With GGA-PBEsol, we obtain for N replacing O in AlBaO6PbTa (#119) (sublattice concentration 1/18) (remark: doubtful: the moment doesn't fit the electron count, so bands are partly filled on this k-mesh) a calculated largest eigenvalue gap in the neighborhood of the Fermi level of 2.283 eV and a calculated electronic gap between occupied and empty levels of 0.000 eV.
Calculations on Sr2TiO4 (distrontium titanate) (#71) (-0.75% biaxial strain in the (100) plane) with WC yield a calculated largest eigenvalue gap in the neighborhood of the Fermi level of 2.018 eV and a calculated electronic gap between occupied and empty levels of 2.018 eV. In the lab, unstrained Sr2TiO4 (Ruddlesden-Popper n=1 layered perovskite, tetragonal, I4/mmm) shows a band gap of 3.33 eV (powder, UV-Vis diffuse reflectance).
Calculations on a neutral Ge-on-Si antisite (site 3 of 4) in GeSi2N4 (Pm) (28-atom cell) with mBJ yield a calculated largest eigenvalue gap in the neighborhood of the Fermi level of 5.039 eV and a calculated electronic gap between occupied and empty levels of 5.039 eV.
Calculations on Ag replacing Ge in rutile germanium(IV) oxide (#136) (sublattice concentration 1/8) with PBEsol+D3 (remark: doubtful) yield a calculated largest eigenvalue gap in the neighborhood of the Fermi level of 0.373 eV. When undoped GeO2 (rutile, P42/mnm) is measured, the band gap is 4.68 eV.